Calculated properties

Cd2SnGeO6 (R3), keeping the Zn2SnGeO6 lattice
functional: LDA
mean nearest-neighbor separation: 1.909 Å

KAg2AsO4 (I-42m), +3% uniaxial strain along [110], other dimensions held
functional: PBE
mean nearest-neighbor separation: 2.052 Å
shortest center-to-vertex distance in the O coordination polyhedron: 1.739 Å
longest O bond length in the first coordination shell: 1.746 Å

NiCuAl2 (P2/m), (001)-plane biaxial strain: -0.5%
functional: EAM (force field)
remark: doubtful: it relaxed to a cell whose proportions differ from the given one's by over 8%
strain energy: 0.359 meV/atom
average in-plane stress (σxx + σyy)/2 (tensile > 0): -0.815 GPa

bcc iron (Im-3m)
functional: PBEsol
mean atomic volume: 10.8 A^3/atom
experiment: volume 11.78 Å³/atom (diffraction)

Sr2TiNbO6 (P4/mmm), +3% biaxial strain parallel to (001), zero out-of-plane strain
functional: revTPSS
computed band-gap energy: 0.00 eV

β-silicon nitride (P63/m), -1.2% axial strain in the [1-100] direction
functional: GFN1-xTB (tight binding)
effective mass of electrons: 1.29 m_0
experiment: Si3N4 (amorphous): electron mass 0.5 m_e (film, approximate value)

WMoN2 (Pmma), uniaxial ε_[010] = +3%, ε⊥ = 0
functional: PBE
density of states within about 0.2 eV of the Fermi energy: 0.436 states/eV per atom
strain energy: 15.89 meV/atom
longitudinal stress in uniaxial tension (+) or compression (−): 16.42 GPa

rock-salt LaS (Fm-3m)
functional: PBEsol
mean atomic volume: 24.5 A^3/atom
experiment: volume 25.08 Å³/atom (diffraction)

LiPbP (P42/mmc)
functional: PBE
elastic constant C33: 49.68 GPa
elastic constant C44: 5.01 GPa

SnGe (R-3m), +0.75% axial strain in the [11-20] direction
functional: PBE
computed band-gap energy: 0.00 eV

TmFe8CoGe2 (I41/amd)
functional: PBE
unit-cell parameter a: 10.06 Å
c-axis lattice parameter: 6.287 Å

Be12Pt (I4/mmm), +1.5% uniaxial strain along [001]
functional: r2SCAN
mean atomic volume: 8.5 A^3/atom

Na6O2ClI (P4/mmm)
functional: HSE06@PBE
computed minimum direct band gap: 3.467 eV

SnSi3 (P-4m2)
functional: LDA
remark: doubtful: the gap is so narrow that the bands may be crossed or inverted
computed minimum direct band gap: 0.403 eV

Na2LiCoF6 (P21/c)
functional: r2SCAN
total magnetic moment per atom: 0.00 μ_B/atom

potassium fluoride (Fm-3m), (001)-plane biaxial strain: +2.4%
functional: LDA
remark: without LO-TO splitting
top zone-centre optical mode: 232 cm-1
experiment: unstrained KF (Fm-3m): highest zone-centre phonon 185.8 cm⁻¹

Hf2Zr3Se10 (I4/mmm)
functional: TPSS
remark: doubtful
density of states within about 0.4 eV of the Fermi energy: 0.393 states/eV per atom

titanium dioxide (P3221), (0001)-plane biaxial strain: -0.8%
functional: GFN1-xTB (tight binding)
lowest optical phonon frequency at Γ (imaginary shown as negative): 31.17 cm-1

KSn2 (Fd-3m)
functional: PBE
remark: doubtful
formation energy per atom: -0.16 eV per atom

barium cadmium tantalate (P-3m1)
functional: PBE
unit-cell parameter a: 5.950 Å
c-axis lattice parameter: 7.358 Å
ρ: 7.583 g/cm³
mean nearest-neighbor separation: 2.200 Å
shortest center-to-vertex distance in the Ba coordination polyhedron: 2.936 Å
longest Ba bond length in the first coordination shell: 3.049 Å
experiment: a = 5.871, c = 7.242 Å (powder XRD)

LaScAl2O6 (Fm-3m)
functional: PBEsol
formation energy per atom: -3.20 eV per atom

Cu2TlSe2O10 (C2/m), (001)-plane biaxial strain: -1.5%
functional: PBEsol
remark: doubtful
total magnetic moment per atom: 0.07 μ_B/atom

NaLaSn2O6 (Pmm2)
functional: PBE+D3(BJ)
remark: doubtful
hole effective mass mh* harmonically averaged over directions: 2.323 m_0

PtCu2Al (Cmmm)
functional: EAM (force field)
remark: doubtful: it relaxed to a cell whose proportions differ from the given one's by over 8%
bulk modulus B: 127 GPa

cupric oxide (P42/mmc)
functional: PBE
mean atomic volume: 11.2 A^3/atom
experiment: CuO (C2/c): volume 10.11 Å³/atom (diffraction)

AlSb (F-43m)
functional: RPBE
formation energy per atom: -0.22 eV per atom
experiment: formation enthalpy -50.4 kJ/mol, or -0.2612 eV/atom (298 K, tabulated standard enthalpy)

tetragonal bismuth oxychloride (P4/nmm), -2% axial strain in the [001] direction
functional: r²SCAN+D4
mean atomic volume: 18.5 A^3/atom
experiment: unstrained BiOCl (P4/nmm): volume 18.52 Å³/atom (diffraction)

pyrite iridium oxide, (111)-plane biaxial strain: +2%
functional: PBEsol
strain energy: 13.93 meV/atom
average in-plane stress (σxx + σyy)/2 (tensile > 0): 11.15 GPa

Sn2SSe3 (P-3m1), external pressure of 0.5 GPa
functional: r²SCAN+D3(BJ)
mean atomic volume: 25.0 A^3/atom

Hf3Pt (P63/mmc), external pressure of 2.5 GPa
functional: LDA
computed band-gap energy: 0.00 eV

Ta2MoOs (Fm-3m), (001)-plane biaxial strain: +3%
functional: SevenNet-l3i5 (machine-learned potential)
remark: without LO-TO splitting
top zone-centre optical mode: 138 cm-1

Cu3Al (Pmmn)
functional: WC
density of states within about 0.2 eV of the Fermi energy: 0.324 states/eV per atom